Computed values

With OFR2, we obtain for MgAg₂TiS₄ in I4̄ (remark: doubtful) an electron band mass of 1.22 m_0.
Calculations on NaZr₂SbTe₂ in R3̄m with LDA yield a ΔE_f of -0.90 eV per atom.
With PBEsol, we obtain for TiSnO₄ in I4₁/amd (at the lattice parameters of HfSnO₄) (remark: doubtful: two programs disagree under PBEsol; without LO-TO splitting) a highest phonon wavenumber at q = 0 (without LO–TO splitting) of 810 1/cm.
With TM, we obtain for HfIr₂Ga in I4/mmm (biaxially strained by -2.4% in the (001) plane, cell otherwise fixed) a density of states within about 0.2 eV of the Fermi energy of 0.237 states/eV per atom and an avg. Fermi velocity v_F of 8.758 10⁵ m/s.
Calculations on Rb₂V₂Br₅Cl in Amm2 with PBEsol (remark: not the ground state; without LO-TO splitting) yield a highest phonon wavenumber at q = 0 (without LO–TO splitting) of 305 1/cm.
Calculations on SrAuGe₃ in I4mm (at the lattice parameters of SrAuSn₃) with PBEsol (remark: doubtful) yield a Drude plasma frequency for light polarized along c of 1.950 eV.
With SevenNet-l3i5 (machine-learned potential), we obtain for ZnRuGa in Pmmm an average volume per atom of 17.6 Å^3/atom.
With r2SCAN+SOC, we obtain for AlB2-type YB2 in P6/mmm a calculated bandgap of 0.00 eV. When YB2 (P6/mmm) is measured, the band gap is 0 eV (metallic, no gap).
Calculations on wurtzite ZnTe in P63mc (+1.5% biaxial strain in the (10-10) plane) with optB88-vdW yield a calculated bandgap of 0.82 eV. In experiments on ZnTe (P63mc), the band gap is 2.3 eV (nanostructure, micro-photoluminescence of single nanowires at room temperature).
With HSE06, we obtain for Ga₃Al₂P₂Sb₃ in R3m ((0001) biaxial strain, ε = +0.5%) an average volume per atom of 25.6 Å^3/atom.
Calculations on LaSc₂H₃At₆ in Cm with r2SCAN yield a directionally averaged hole effective mass (harmonic mean) of 1.012 m_0.
Calculations on PbSe in R3̄m with BEEF-vdW (remark: doubtful: it relaxed to a cell whose proportions differ from the given one's by over 8%) yield a lowest ω_opt(Γ) (< 0 if imaginary) of 19.30 1/cm.
Calculations on Mg2Zn2CdO5 in Cm with PBEsol (remark: doubtful) yield an average high-frequency dielectric constant of 4.485 and a static refractive index n(0) averaged over directions of 2.118.
With AM05, we obtain for Ag4S5O in C2 (remark: doubtful: it includes the strain energy of another functional's geometry) an enthalpy of mixing ΔH_mix from the Fdd2 end members Ag₂O₃ and Ag₂S₃ of 18.34 meV per atom.
With PBEsol, we obtain for CsRbSe in F4̄3m an ε(0) of 6.5.
Calculations on ordered InP₀.₂₅As₀.₇₅ in I4̄2m with r2SCAN (remark: without LO-TO splitting) yield a highest phonon wavenumber at q = 0 (without LO–TO splitting) of 304 1/cm.
Calculations on α-PbO2-type SnO2 in Pbcn with PBEsol (remark: doubtful) yield an average high-frequency dielectric constant of 4.833 and a static refractive index n(0) averaged over directions of 2.198. When SnO2 (rutile, P42/mnm) is measured, the electronic permittivity is 3.9. When SnO2 (tetragonal, P42/mnm) is measured, the refractive index is 1.997 (293 K).
With r2SCAN, we obtain for SrAg₄Sb₂ in R3̄m (+1% axial strain in the [112̄0] direction) (remark: without LO-TO splitting) a highest phonon wavenumber at q = 0 (without LO–TO splitting) of 140 1/cm.
Calculations on MgCd₃SeTe₃ in R3m ([112̄0], [0001] shear strain component = +3.6%) with PBEsol (remark: without LO-TO splitting) yield a highest phonon wavenumber at q = 0 (without LO–TO splitting) of 249 1/cm.
Calculations on Sc3Bi2Se in Immm with PBEsol yield a density of states within about 0.2 eV of the Fermi energy of 0.421 states/eV per atom, a Hill shear modulus of 38.29 GPa, a VRH Young's modulus of 97.39 GPa, a Hill-averaged Poisson ratio of 0.272, a polycrystalline P-wave velocity of 4.093 km s⁻¹ and a speed of sound (shear waves, polycrystal) of 2.291 km s⁻¹.
Calculations on SnGe3 in R-3m (+3% uniaxial strain along [11-20]) with r2SCAN yield a c of 40.83 Å, a mass per unit volume of 5.316 g/cm^3, a mean nearest-neighbor separation of 2.497 Å, a shortest Ge–neighbor distance in the first coordination shell of 2.459 Å, a longest Ge bond length in the first coordination shell of 2.620 Å and a mean transverse normal strain of -0.608 %.
Calculations on LiTaOsSn in F-43m with MS0 yield an electron band mass of 0.40 m_0.
With PET-OMAD-S (machine-learned potential), we obtain for ordered CaGa₁.₅Al₀.₅ in Cm (remark: without LO-TO splitting) a highest phonon wavenumber at q = 0 (without LO–TO splitting) of 287 1/cm.
With HSE06, we obtain for wurtzite GaP (+0.8% axial strain in the [112̄0] direction) a calculated bandgap of 2.11 eV. In experiments on GaP (wurtzite, P63mc), the band gap is 2.13 eV (nanostructure, 4 K).